La2MnO6 (C2/c) was studied in r²SCAN+U, where its mean vibrational wavenumber of the La sublattice equals 133 cm⁻¹, its mean vibrational wavenumber of the Mn sublattice equals 405 cm⁻¹ and its mean vibrational wavenumber of the O sublattice equals 393 cm⁻¹.
Within r²SCAN, InVO4 (I41/amd) is found to have a maximum polar-mode LO frequency ωLO of 953 cm⁻¹.
V2B3 (Cmcm) was studied in r²SCAN, where its total e–ph coupling constant equals 0.32, its percentage of the electron-phonon coupling constant λ from the three lowest branches equals 21 %, its superconducting critical temperature Tc equals 0.00 K, its superconducting Tc from anisotropic theory equals 0.17 K, its phonon-enhanced Sommerfeld coefficient equals 6.2 mJ/(K² mol of formula units) and its sum of the spin-up and spin-down DOS at the Fermi energy equals 0.40 per eV per atom.
Ca3Al2As4 (C2/c) was studied in r²SCAN + spin-orbit coupling, where its intrinsic σ/τ at 900 K equals 0.00097 ×10¹⁸ per Ω m s.
Within r²SCAN+U, Li6CoO4 (P42/nmc) (at 600 K) is found to have a cubic-to-harmonic force ratio in percent at classical thermal displacements of 29, a 100 × τ_4ph⁻¹/τ_total⁻¹ for heat-carrying modes of 13 and a tunnelling contribution as a percentage of thermal conductivity of 32.
Electrons in diamond-cubic Ge (Fd-3m) was studied in HSE06 + spin-orbit coupling, where its highest power factor normalised by the relaxation time at 300 K with a Seebeck coefficient of magnitude no less than 100 microvolts per K equals 14 ×10¹⁰ W/(m K² s), its highest power factor normalised by the relaxation time at 600 K with a Seebeck coefficient of magnitude no less than 100 microvolts per K equals 45 ×10¹⁰ W/(m K² s) and its highest power factor normalised by the relaxation time at 900 K with a Seebeck coefficient of magnitude no less than 100 microvolts per K equals 120 ×10¹⁰ W/(m K² s).
Within HSE06 + spin-orbit coupling, electrons in Sr2CuZn2P3 (P63/mmc) is found to have a Seebeck coefficient S at T = 900 K and doping concentration 1e+18 cm⁻³ of -273 μV K⁻¹, a Seebeck coefficient S at T = 900 K and doping concentration 1e+19 cm⁻³ of -498 μV K⁻¹, a Seebeck coefficient S at T = 900 K and doping concentration 1e+20 cm⁻³ of -316 μV K⁻¹ and a Seebeck coefficient S at T = 900 K and doping concentration 1e+21 cm⁻³ of -144 μV K⁻¹.
Within GGA-PBEsol, MnPd2Pt5 (I4/mmm) is found to have a majority-spin plasma energy of 4.4 eV, a majority-spin electronic density of states N_↑(EF) of 0.62 per eV per atom, an EPC constant λ (majority spin) of 0.27, a transport EPC parameter in the majority spin channel of 0.28, an ωp for minority-spin electrons of 3.3 eV and a minority-spin electronic density of states N_↓(EF) of 0.43 per eV per atom.
Within r²SCAN, Ti2GeSi3 (Pmmn) is found to have a Tc (μ* = 0.10) of 0.00 K and a Tc (μ* = 0.16) of 0.00 K.
Within r²SCAN and PBEsol+U, YbBi2O4Br (P4/mmm) is found to have an electronic contribution to the dielectric constant of 6.09, a lattice contribution to the permittivity ε_latt of 16.2, a refractive index of 2.47, a n_max − n_min of 0.156, a reflectance R (hν < Eg) of 0.179 and an electronic contribution to the polarizability of 20.6 Å³ per formula unit.
Electrons in Zr2Pd2AlSb (I-42d) was studied in HSE06 + spin-orbit coupling, where its Seebeck coefficient S at T = 300 K and doping concentration 1e+18 cm⁻³ equals -512 μV K⁻¹, its Seebeck coefficient S at T = 300 K and doping concentration 1e+19 cm⁻³ equals -321 μV K⁻¹, its Seebeck coefficient S at T = 300 K and doping concentration 1e+20 cm⁻³ equals -159 μV K⁻¹ and its Seebeck coefficient S at T = 300 K and doping concentration 1e+21 cm⁻³ equals -40 μV K⁻¹.
Within r²SCAN, LaYGa2O6 (Pmc21) (at 300 K) is found to have a lattice contribution to the thermal conductivity parallel to a of 4.8 W/mK, a lattice contribution to the b-axis thermal conductivity of 5.2 W/mK and a κL along c of 4.7 W/mK.
Within r²SCAN+U, LiCeO2 (P21/c) (T = 300 K) is found to have a κL along a in a single 100 nm grain of 2.2 W/mK, a lattice thermal conductivity κL of an individual 100 nm crystallite along the b axis of 1.9 W/mK and a lattice thermal conductivity along the c axis within a single 100 nm grain of 2.1 W/mK.
Cr4OF11 (C2) was studied in r²SCAN+U, where its root-mean-square displacement of Cr along one axis at 298 K equals 0.065 Å, its root-mean-square displacement of O along one axis at 298 K equals 0.088 Å and its root-mean-square displacement of F along one axis at 298 K equals 0.093 Å.
HoCoC2 (Amm2) was studied in r²SCAN, where its plasma frequency equals 2.2 eV, its vF,rms equals 0.25 ×10⁶ m/s, its sum of the spin-up and spin-down DOS at the Fermi energy equals 0.34 per eV per atom, its total e–ph coupling constant equals 0.27, its transport electron-phonon coupling constant equals 0.28 and its phonon energy at 50% of the integrated transport EPC strength λtr equals 31 meV.
ordered Ba0.75Sr2.25AlO4F (P422) was studied in r²SCAN, where its Fröhlich electron-phonon coupling parameter for holes equals 6.09 and its effective LO phonon energy ħω_LO equals 51 meV.
Within r²SCAN, CaCO3 (P21) (remark: has imaginary modes; without LO-TO splitting) is found to have a maximum zone-center phonon frequency (no LO-TO splitting) of 1498 cm⁻¹. Experiment gives CaCO3 (Pnma) a highest zone-centre phonon of 1575 cm⁻¹ (298 K, Raman spectroscopy).
Within r²SCAN, YbAl2S4 (Cccm) is found to have a mean vibrational wavenumber of the Yb sublattice of 66 cm⁻¹, a mean vibrational wavenumber of the Al sublattice of 331 cm⁻¹ and a mean vibrational wavenumber of the S sublattice of 252 cm⁻¹.
NaY3SiS7 (P63) was studied in r²SCAN (remark: signs depend on the cell's orientation), where its ionic Pockels tensor component r13^ion equals 1.99 pm/V, its ionic Pockels tensor component r33^ion equals -0.98 pm/V, its ionic Pockels tensor component r51^ion equals 0.33 pm/V and its ionic Pockels tensor component r41^ion equals -0.17 pm/V.
Ag2CuAsS4 (I-4) (T = 300 K) was studied in r²SCAN, where its lattice contribution to the thermal conductivity parallel to a equals 0.47 W/mK, its lattice contribution to the b-axis thermal conductivity equals 0.47 W/mK and its κL along c equals 0.39 W/mK.
Within r²SCAN, hexagonal WSi2 is found to have a dω/dP of the highest-frequency phonon of 2.7 cm-1/GPa, a mode Grüneisen parameter of the highest-frequency phonon of 1.53, a minimum mode Grüneisen parameter for frequencies at or above 50 cm-1 of 0.6 and an elastic bulk modulus of 237 GPa. Experimentally, WSi2 (I4/mmm) has a bulk modulus of 222 GPa.
CaMn2P2 (P-3m1) (T = 300 K) was studied in r²SCAN, where its lattice contribution to the thermal conductivity parallel to a equals 11 W/mK, its lattice contribution to the b-axis thermal conductivity equals 11 W/mK and its κL along c equals 9.4 W/mK.
SnB5O7F3 (Cmc21) was studied in r²SCAN, where its mean vibrational wavenumber of the Sn sublattice equals 88 cm⁻¹, its mean vibrational wavenumber of the B sublattice equals 889 cm⁻¹, its mean vibrational wavenumber of the O sublattice equals 591 cm⁻¹ and its mean vibrational wavenumber of the F sublattice equals 339 cm⁻¹.
Within r²SCAN, barentsite (Na7Al(CO3)2(HCO3)2F4) is found to have a strongest infrared line wavenumber of 2653 cm⁻¹, an integrated intensity of the strongest infrared absorption band of 5434 km/mol, a sum of infrared (IR) band intensities of 19575 km/mol and a maximum polar-mode LO frequency ωLO of 2727 cm⁻¹.
SrMn2S4 (Fdd2) was studied in r²SCAN, where its u_rms(S) along a at 298 K equals 0.100 Å, its b-axis RMS displacement of S at 298 K equals 0.123 Å and its root-mean-square displacement of sulfur along the c axis at 298 K equals 0.104 Å.
Cd3BeSe4 (P-43m) was studied in r²SCAN+rVV10, where its upper limit of the phonon spectrum equals 446 cm⁻¹, its highest zone-centre LO frequency equals 446 cm⁻¹, its first moment of the normalized phonon density of states equals 166 cm⁻¹, its TD derived from the average phonon frequency equals 318 K, its largest phonon band gap equals 199 cm⁻¹ and its energy of zero-point lattice vibrations equals 30.8 meV/atom.
Within r²SCAN, Cu4HfSe4 (I-42m) is found to have a root-mean-square displacement of Cu along one axis at 298 K of 0.124 Å, a root-mean-square displacement of Hf along one axis at 298 K of 0.076 Å and a root-mean-square displacement of Se along one axis at 298 K of 0.099 Å.
Within r²SCAN, NbCoSi (Pnma) is found to have a phonon energy at 50% accumulation of the 77 K electrical resistivity of 22 meV.
Within r²SCAN + spin-orbit coupling, Sr4Bi2O (I4/mmm) (remark: The undoped crystal's own electrons and holes change the coefficient by 10 μV/K or more up to 10¹⁸ per cm³ at 900 K, and the second set's often at heavier doping and lower temperature too. Those values hang on the gap, and on giving electrons and holes the same relaxation time. r2SCAN usually makes a gap too narrow. HSE06 gives these bands a gap of 0.86 eV) is found to have an intrinsic thermopower at 600 K of -79 μV K⁻¹ and an intrinsic thermopower at 900 K of -50 μV K⁻¹.
Within r²SCAN, FeAsS (P21/c) (T = 300 K) is found to have a lattice contribution to the thermal conductivity parallel to a of 31 W/mK, a lattice contribution to the b-axis thermal conductivity of 30 W/mK and a κL along c of 31 W/mK.
Within r²SCAN, SC16 GaAs (Pa-3) (remark: may be too low, without LO-TO splitting) is found to have an upper limit of the phonon spectrum of 261 cm⁻¹.
Ba2FeO4 (P21/c) was studied in r²SCAN+U, where its magnetic moment equals 0.00 μ_B/atom.